First-principles data

We ran DFT-LDA on TaW3S4Se4 (space group P3m1, trigonal) (under +3.6% shear between [1-100] and [11-20]) and found that its density of states within about 0.4 eV of the Fermi level is 0.193 states/eV per atom.

When Ba2SbTaO6 (space group P4/mmm, tetragonal) (under 8 GPa) is calculated with PW91 (remark: doubtful), the density of states within about 0.2 eV of the Fermi level is 0.130 states/eV per atom.

When SnGeSe4 (space group P21/c) (+0.8% uniaxial strain along [010]) is calculated with DFT (PBEsol), the energy relative to the unstrained cell is 0.111 meV/atom and the uniaxial stress, positive in tension is 0.138 GPa.

When Mg4S2SeTe (space group P3m1, trigonal) is calculated with DFT (PBEsol), the hole mass (harmonic mean over directions) is 0.458 m_e.

We ran DFT (PBEsol) on HfZrTi2O8 (space group Pm) (+3% uniaxial strain along [010]) and found that its electron effective mass is 1.36 electron masses.

We ran DFT (PBE) on SrPbTiSnO6 (space group R3m, rhombohedral) (uniaxial [0001] strain of +0.75%) and found that its mean transverse strain is -0.175 %.

We ran DFT (PBE) on HfZrGe2O8 (space group I-4, tetragonal) (under 5 GPa) and found that its change in volume is -2.247 %.

We ran r2SCAN+rVV10 on rutile-type ZrO2 and found that its energy relative to the fluorite structure is 28.34 meV/atom.

We ran PET-OMat-S+D3(BJ) (machine-learned potential) on In2BPAs2 (space group I-4m2, tetragonal) and found that its volume is 22.0 Å³ per atom.

When AuInSSe (space group P3m1) is calculated with PBE+D3(BJ), the density of states within about 0.2 eV of the Fermi level is 0.159 states/eV per atom and the mean Fermi velocity is 3.028 10⁵ m/s.

When SrCd2Sb2 (space group P-3m1) is calculated with DFT (r2SCAN), the volume is 30.8 Å³ per atom. As measured, it has a volume of 30.04 Å³/atom (diffraction).

We ran DFT (PBE) on YBiAl2O6 (space group R32, rhombohedral) and found that its electron effective mass is 0.39 electron masses.

We ran DFT (r2SCAN) on In2GaAlP4 (space group Cm, monoclinic) and found that its theoretical band gap is 1.66 eV. Experiment gives Al0.25Ga0.25In0.5P (alloy, F-43m) a band gap of 2.25 eV (disordered alloy, at direct-indirect crossover composition).

We ran GFN1-xTB (tight binding) on 2H-WSe2 (space group P63/mmc, hexagonal) (uniaxial [1-100] strain of -0.8%) and found that its theoretical band gap is 1.35 eV. In experiments on unstrained WSe2 (2H, P63/mmc), the band gap is 1.3 eV (time-resolved ARPES).

We ran DFT-LDA on SnGeN2 (space group Ima2) and found that its hole mass (harmonic mean over directions) is 0.622 m_e.

When Zr2Co2In (space group P4/mbm, tetragonal) (uniaxially strained by +3% along [100], zero transverse strain) is calculated with DFT (PBEsol), the theoretical band gap is 0.00 eV.